crystal; symmetry; system; theory; remark; result; experiment
WSeTe; P6₃mc; two-dimensional crystal, 4 layers; PBE+D3(BJ); -; cleavage energy 0.72 J/m2; -
AlCu; R-3m; -; vdW-DF; -; formation energy -0.10 eV/atom; AlCu (η2, C2/m): formation enthalpy -39.9 kJ/mol, or -0.207 eV/atom
Ba2SnO4; Pbam; -; DFT (PBE); -; volume 17.3 Å³/atom; Ba2SnO4 (I4/mmm): volume 16.17 Å³/atom (diffraction)
Al₂AsP; Pmc2₁; -; PBE+D3(BJ); doubtful: it includes the strain energy of another functional's geometry; energy of mixing from AlAs and AlP in the P63mc structure 4.487 meV/atom; -
ilmenite-type LiAsO₃; R-3; -; DFT (PBE); -; static dielectric constant 11.2; -
NiFe₂ (110) surface; I4/mmm; 3.5 Å film; PET-OMat-S (machine-learned potential); -; surface energy 2.44 J/m2; -
Si₃C₂Ge; Pmm2; -; DFT (PBEsol); -; density of states within about 0.4 eV of the Fermi level 0.133 states/eV per atom; -
Ga4AlP5; -; (100) film, about 9 Å thick ({310} on the underlying cubic axes), with In for the outermost Ga; PBE0@PBE; -; ionization potential 5.22 eV; -
rhombohedral Al₄C₃; -; -; HSE06 hybrid DFT; -; calculated smallest direct gap 2.939 eV; -
Ga₃In₂As₅ (11-20) surface; R3m; 6.2 Å film; PET-MAD-S 1.6 (machine-learned potential); -; surface energy 0.64 J/m2; -
V₂MgO₆; C2/m; -; DFT (PBE); -; formation energy -2.47 eV/atom; -
CoPtPdNi; Pmmm; -; r2SCAN meta-GGA; -; "density of states within about 0.4 eV of the Fermi level 0.925 states/eV per atom; spin polarisation near the Fermi level -68.74 %; largest spin moment on one atom 2.291 μB"; -
GeSnO₄ (001) surface; P2₁/c; 5.1 Å film; r2SCAN meta-GGA; -; ionization potential 7.63 eV; -
Sn5S2Se3; R-3m; (11-20) surface, 6.3 Å film; DFT (PBE); -; calculated band gap 0.41 eV; -
D03 LaMg₃ (110) surface; -; 5.3 Å film; r2SCAN meta-GGA; -; work function 3.38 eV; -
Mo₄ZrHf; F-43m; substitutional W impurity at the Hf site, 1 in 4; DFT (PBE); -; density of states within about 0.4 eV of the Fermi level 0.673 states/eV per atom; -
TaNbC2; P-6m2; neutral B interstitial, 48-atom cell; DFT-LDA; -; density of states within about 0.4 eV of the Fermi level 0.356 states/eV per atom; -
cubic perovskite CsCdBr3; Pm-3m; -; PET-OMat-S (machine-learned potential); -; volume 35.5 Å³/atom; volume 30.28 Å³/atom (diffraction)
Si₃CGe₂; I-4m2; -; rev-vdW-DF2; doubtful: it includes the strain energy of another functional's geometry; formation energy 0.30 eV/atom; -
ZnN2O6; Pa-3; In substituting for Zn, 1 in 4; DFT (PBE); -; "calculated widest gap near the Fermi level 3.199 eV; calculated gap between filled and empty levels 0.000 eV"; -
BeGeAs2; R3m; (11-20) surface, 7.6 Å film; PW91; doubtful: it includes the strain energy of another functional's geometry; surface energy 0.70 J/m2; -
Al₃NiPt; P3m1; -; DFT (PBE); -; formation energy -0.80 eV/atom; -
CoFeO₄; -; substitutional Cu impurity at the Fe site in a sheet, 1 in 6; DFT-LDA; -; "density of states within about 0.4 eV of the Fermi level 0.710 states/eV per atom; spin polarisation near the Fermi level -51.53 %; net spin moment of the cell 14.97 μB; largest spin moment on one atom 1.755 μB"; -
W₂SSe₃; P3m1; -; DFT-LDA; -; "calculated widest gap near the Fermi level 0.754 eV; calculated gap between filled and empty levels 0.754 eV"; -
Al₅GaAs₆; Cm; -; DFT (PBE); -; "calculated widest gap near the Fermi level 1.251 eV; calculated gap between filled and empty levels 1.251 eV"; -
SnZrBa₂O₆; P4/mmm; substitutional In impurity at the Sn site, 1 in 4; SevenNet-l3i5+D3(BJ) (machine-learned potential); -; substitution energy 1.72 eV; -
Bi₄Ag₄Se₇S; R3m; -; PET-OMat-S (machine-learned potential); -; "transverse speed of sound in a polycrystal 1.476 km/s; elastic Debye temperature 169.4 K"; -
Ni6Cu2AgIn3; P-6m2; -; DFT (PBEsol); -; volume 15.3 Å³/atom; -
Al₄CdMgO₈; F-43m; neutral Mg antisite on the Al site, 28-atom cell; r2SCAN meta-GGA; -; "mean outward shift of the defect site's first shell of neighbours 0.118 Å; largest shift of a host atom 0.164 Å"; -
GeS; R3m; -; DFT (PBE); -; volume 20.9 Å³/atom; GeS (Pnma): volume 20.48 Å³/atom (diffraction)
K₃CsIBr₃; Pm-3m; neutral missing Cs atom, 32-atom cell, from the pure elements; r2SCAN+rVV10; doubtful: it includes the strain energy of another functional's geometry; formation energy 5.47 eV; -
VTaO₅; P2₁/m; -; PBE+D3(BJ); -; calculated smallest direct gap 2.100 eV; -